compound	space group	system	functional	remark	result	measured
EuAg2Sn3Sb	Pnma	-	PBE+U	-	magnetic moment per atom 1.01 μB per atom	-
tetragonal Cu2InGaS4	#82	-	PET-OMAD-S (machine-learned potential)	-	volume per atom 19.5 A^3/atom	-
delafossite copper aluminum oxide	#166	-	SCAN	-	computed bandgap energy 2.07 eV	-
PbZnSe2	-	isolated sheet, in-plane εxx = εyy = +1.5%	PET-OMat-S+D3(BJ) (machine-learned potential)	-	energy difference ΔE with respect to the unstrained lattice 3.407 meV/atom; avg. in-plane σ2D (tension > 0) 1.052 N/m	-
orthorhombic Ti4CoAl7	#47	-	WC	not the ground state	density of states N(E) averaged over approximately EF ± 0.4 eV 0.672 states/eV per atom; spin polarization near EF -8.87 %; max. atomic spin moment ms 0.976 μB	-
trigonal Sb8Se3S	#156	-	PBEsol+D3	doubtful	density of states N(E) averaged over approximately EF ± 0.4 eV 0.449 states/eV per atom	-
monoclinic MnFe4Co5	#10	-	MEAM (force field)	without LO-TO splitting	highest optical phonon frequency at Γ 417 1/cm	-
eskolaite (chromia)	-	-	PBE	-	magnetic moment per atom 0.00 μB per atom	-
monoclinic Rb2GeSe3	#12	-1.5% (001) biaxial strain	PBEsol	-	maximum distance from Ge to its first-shell neighbors 2.440 Å; (001) out-of-plane strain 0.965 %	-
trigonal InBNAs	#156	using the GaBNAs cell parameters	rev-vdW-DF2	-	computed bandgap energy 0.00 eV	-
Ga7AlBi8	P-4m2	-	rSCAN	doubtful: it includes the strain energy of another functional's geometry	ΔEf -0.02 eV/atom	-
Na3SbS3	R3c	-	GLLB-SC	-	computed minimum direct band gap 4.376 eV	-
trigonal Ga5Al3Sb3As5	#156	-	PET-OMAD-S (machine-learned potential)	-	elastic stiffness constant C44 26.96 GPa	-
4H-silicon carbide	#186	-3.6% (0001) biaxial strain	PBEsol	without LO-TO splitting	highest optical phonon frequency at Γ 947 1/cm	unstrained SiC (3C (zinc blende), F-43m): highest zone-centre phonon = 797.5 cm⁻¹ (292 K, FTIR reflectance)
K2PdC2	P-3m1	-	PBEsol	without LO-TO splitting	highest optical phonon frequency at Γ 1849 1/cm	highest zone-centre phonon = 1850 cm⁻¹ (powder, Raman)
trigonal HfTa3Nb2N6	#156	-	PW91	-	computed bandgap energy 0.00 eV	-
orthorhombic Ba2HfPbO6	#65	using the Sr2HfPbO6 cell parameters	PBEsol	-	conduction-band effective mass 0.23 m_e	-
Janus SnSSe	-	+2.4% equibiaxial strain in (0001), other strain components zero	PBEsol+D3(BJ)	-	computed minimum direct band gap 0.602 eV	-
GaAl5N6	P-6m2	-	r2SCAN	-	computed bandgap energy 3.22 eV	-
rhombohedral Pb3Ge2S5	#166	-	PET-OMat-S (machine-learned potential)	-	ΔEf -0.39 eV/atom	-
cubic Ga2V2O7	#227	-	PBE+U	-	volume per atom 10.3 A^3/atom	-
rhombohedral K2Li2Ta3NbO12	#146	-	PBEsol	-	ΔEf -2.69 eV/atom	-
Ga2AlAs3	Imm2	-1.6% uniaxial strain along [010]	GFN1-xTB (tight binding)	-	volume per atom 23.0 A^3/atom	-
TiO2	P6222	+2% biaxial strain in the (10-10) plane, other dimensions held	GFN1-xTB (tight binding)	doubtful	conduction-band effective mass 2.12 m_e	unstrained TiO2 (anatase, I41/amd): electron mass = 1 m_e (single crystal)
cubic perovskite CsCdF3	Pm-3m	-	PBEsol	-	ΔEf -2.45 eV/atom	-
trigonal Pt4AlTlP3I3	#156	ε = -4.5% along [0001], all other strain components zero	PBE	doubtful: it relaxed to a cell whose proportions differ from the given one's by over 8%	energy difference ΔE with respect to the unstrained lattice 2.546 meV/atom; σ_uniaxial (tensile > 0) -1.064 GPa	-
orthorhombic TaPt3	#59	-2% (001) biaxial strain	r2SCAN	-	computed bandgap energy 0.00 eV	-
orthorhombic BaSrRu2O6	#38	-	MACE-MPA-0 (machine-learned potential)	without LO-TO splitting	highest optical phonon frequency at Γ 526 1/cm	-
PtAgCu2	R-3m	-	PET-OMat-S (machine-learned potential)	-	frequency of the lowest Γ-point optical mode (negative values denote imaginary frequencies) 53.64 1/cm	-
monoclinic CdZnGa4O8	#12	-1% (001) biaxial strain	PBE	-	energy difference ΔE with respect to the unstrained lattice 2.310 meV/atom; ⟨σ∥⟩ (tension positive) -3.057 GPa	-
tetragonal Ta3Nb4N7	#139	-	PBE	-	computed bandgap energy 0.00 eV	-
tetragonal SnZnO2	#129	-	PBEsol	-	conduction-band effective mass 0.38 m_e	-